[LDA] InGaAlP3 (space group P3m1), +2.4% uniaxial strain along [0001], other dimensions held: electron effective mass = 0.11 m_e
[LDA] zinc-blende ZnS, +1.5% biaxial strain parallel to (001): electron effective mass = 0.17 m_e [measured: unstrained ZnS (F-43m): electron mass 0.2 m_e (infrared cyclotron resonance in pulsed fields)]
[WC] rock-salt sodium bromide: electron effective mass = 0.31 m_e
[PBE+D3(BJ)] Na2Te (space group Fm-3m): electron effective mass = 0.21 m_e
[non-SCC DFTB (tight binding)] cubic boron nitride, +2% biaxial strain parallel to (111): electron effective mass = 0.54 m_e
[PBE] ScGaN2 (space group P3m1, #156), -1% biaxial strain parallel to (0001): electron effective mass = 0.22 m_e
[optB88-vdW] MgZnO2 (space group P-6m2, #187), biaxially strained by -3% in the (0001) plane, cell otherwise fixed: electron effective mass = 0.26 m_e
[MS2] KAs4O6I (space group P6/mmm, #191): electron effective mass = 0.37 m_e
[TASK] defect chalcopyrite CdGa2S4 (space group I-4), at 6 GPa (remark: doubtful): electron effective mass = 0.34 m_e [measured: CdGa2S4 (I-4) at ambient pressure: electron mass 0.19 m_e (single crystal, in the basal plane, 10 K, analysis of measured exciton spectra)]
[PBE] ScInGaN3 (space group P3m1, #156): electron effective mass = 0.38 m_e
[PBE] zinc-blende boron monophosphide (space group F-43m, #216): electron effective mass = 0.31 m_e [measured: electron mass 0.67 m_e (zincblende, 300 K)]
[PBEsol] GaAlP2 (space group P-4m2, #115) (remark: doubtful): electron effective mass = 0.39 m_e
[MS2] SrMg2N2 (space group P-3m1, #164), in the unit cell of CaMg2N2: electron effective mass = 0.49 m_e
[r2SCAN] MgZnSe2 (space group R-3m, #166), +1.12% shear, axes [11-20] and [0001] (remark: doubtful): electron effective mass = 0.24 m_e
[PBEsol] calcite calcium carbonate (space group R-3c, #167): electron effective mass = 1.75 m_e
[PBEsol] cubic perovskite CsCdF3 (space group Pm-3m), +2% biaxial strain in the (001) plane: electron effective mass = 0.40 m_e